Calculated properties

When zinc-blende BP (F-43m) is calculated with vdW-DF3-opt2, the formation energy from the elements is -0.45 eV atom⁻¹. As measured, BP (F-43m) has a formation enthalpy of -115 kJ/mol (give or take 0.024, from β-rhombohedral boron and white phosphorus, at 298 K, by fluorine combustion calorimetry).
When bixbyite-type Tm$_2$S$_3$ is calculated with vdW-DF-cx, the formation energy from the elements is -2.16 eV atom⁻¹.
When bowieite (Rh$_2$S$_3$) is calculated with PBE0, the formation energy from the elements is -0.75 eV atom⁻¹. In the lab, it shows a formation enthalpy of -243 kJ/mol (orthorhombic, 298 K).
We ran r2SCAN+D4 on FeGe2 (I4/mcm) and found that its formation energy from the elements is 0.07 eV atom⁻¹.
When orthorhombic CaZrO3 (Pnma) is calculated with r2SCAN meta-GGA, the formation energy from the elements is -3.60 eV atom⁻¹. Measurements on it find a formation enthalpy of -1766.9 kJ/mol (perovskite, 298.15 K).
When orthorhombic CdLi$_2$GeS$_4$ (#31) is calculated with r2SCAN+rVV10, the formation energy from the elements is -1.00 eV atom⁻¹.
We ran rev-vdW-DF2 on wurtzite MgTe and found that its formation energy from the elements is -0.88 eV atom⁻¹. Experiment gives MgTe (P63mc) a formation enthalpy of -1.085 eV/atom (wurtzite, 298 K).
We ran BEEF-vdW on D023 HfAl3 (I4/mmm) and found that its formation energy from the elements is -0.40 eV atom⁻¹. In experiments on HfAl3 (I4/mmm), the formation enthalpy is -148 kJ/mol (give or take 0.021, at 300 K, by direct drop calorimetry).
When hexagonal InYO$_3$ (#185) is calculated with PBE+D3, the formation energy from the elements is -2.64 eV atom⁻¹.
We ran HSEsol on cubic TiEuO$_3$ and found that its formation energy from the elements is -3.37 eV atom⁻¹.
When trigonal Cs$_3$Sb$_2$Br$_9$ (#164) is calculated with PBE0, the formation energy from the elements is -1.30 eV atom⁻¹.
When perovskite TaKO$_3$ is calculated with DFT-LDA, the formation energy from the elements is -3.02 eV atom⁻¹. In the lab, it shows a formation enthalpy of -2.919 eV/atom (perovskite, powder, calorimetry).
When α-Na$_2$B$_4$O$_7$ (#2) is calculated with revPBE+D3, the formation energy from the elements is -2.29 eV atom⁻¹. Experimentally, it has a formation enthalpy of -2.594 eV/atom (298 K, crystalline).
When orthorhombic CuLa$_3$O$_2$S$_3$ (#62) is calculated with PBE0, the formation energy from the elements is -2.63 eV atom⁻¹.
We ran rVV10 on CuMnO2 (C2/m) and found that its formation energy from the elements is -1.37 eV atom⁻¹.
We ran BLYP on half-Heusler CoZrSb (#216) and found that its formation energy from the elements is -0.68 eV atom⁻¹.